| crystal | space group | case | theory | result | expt. |
|---|---|---|---|---|---|
| rhombohedral ordered In$_{0.6}$Al$_{0.4}$P$_{0.2}$As$_{0.8}$ | #160 | - | HSE06 hybrid DFT | calculated band gap 1.2 eV | - |
| CaY2SnO6 | R3 | - | MACE-MPA-0 (machine-learned potential) | energy of formation -3.0 eV per atom | - |
| trigonal ordered Mg$_{0.75}$Zn$_{0.25}$O | #156 | - | SevenNet-l3i5+D3(BJ) (machine-learned potential) | volume 12 Å³ per atom | - |
| cubic intermetallic PdSn$_{2}$ | #225 | - | HSE06 hybrid DFT | energy of formation -0.5 eV per atom | PdSn2 (I41/acd): formation enthalpy -150 kJ/mol (at 300 K, by direct drop calorimetry) |
| trigonal ordered Mg$_{0.5}$Zn$_{0.5}$S$_{0.25}$Se$_{0.75}$ | #156 | uniaxially strained by +1% along [11-20] | r2SCAN+D3(BJ)-ATM | energy relative to the unstrained cell 0.447 meV/atom; uniaxial stress, positive in tension 0.609 GPa | - |
| tetragonal ordered Zr$_{3}$ZnAl$_{0.5}$In$_{1.5}$ | #107 | - | DFT (PBEsol) | lowest optical phonon at the zone centre (negative if imaginary) 79.60 cm⁻¹ | - |
| VCo3Ga2 | Cmmm | - | DFT (PBEsol) | volume 12 Å³ per atom | - |
| tetragonal ordered WVGe$_{1.5}$Si$_{2.5}$ | #99 | - | HSE06 hybrid DFT | calculated band gap 0.0 eV | - |